crystal & symmetry & experiment & method & result \\
\hline
stibnite Sb$_2$S$_3$ & Pnma & a = 11.284, b = 3.822, c = 11.203 Å (diffraction, on the paper's own axes) & rVV10 & unit cell dimension a 11.500 Å; lattice constant b 3.928 Å; cell parameter along the c axis 11.280 Å \\
C14 Mn$_2$Ti & - & volume 13.27 Å³/atom (diffraction) & revPBE+D3 & volume per atom 12.2 Å³ per atom \\
matlockite-type PbBrF & - & - & vdW-DF-cx & calculated E$_g$^dir 2.55 eV \\
marcasite-type OsP$_2$ & - & band gap 1.13 eV (powder, 298 K, diffuse reflectance) & PBE+D3 & calculated E$_{gap}$ 0.78 eV \\
Cs2AgBiBr6 & Fm-3m & a = 11.27 Å (cubic double perovskite, single crystal, single-crystal X-ray diffraction) & DFT (PBEsol) & unit cell dimension a 11.188 Å \\
YbAs & Fm-3m & ordered moment 0.85 μB (rock salt, for Yb, earlier experiment) & r²SCAN0 & Yb spin moment 0.45 Bohr magnetons \\
1T-ZrS2 & P-3m1 & band gap 1.68 eV (1T) & r²SCAN+rVV10 & calculated E$_{gap}$ 1.16 eV \\
RbBi2 & Fd-3m & - & rev-vdW-DF2 & volume per atom 36.6 Å³ per atom \\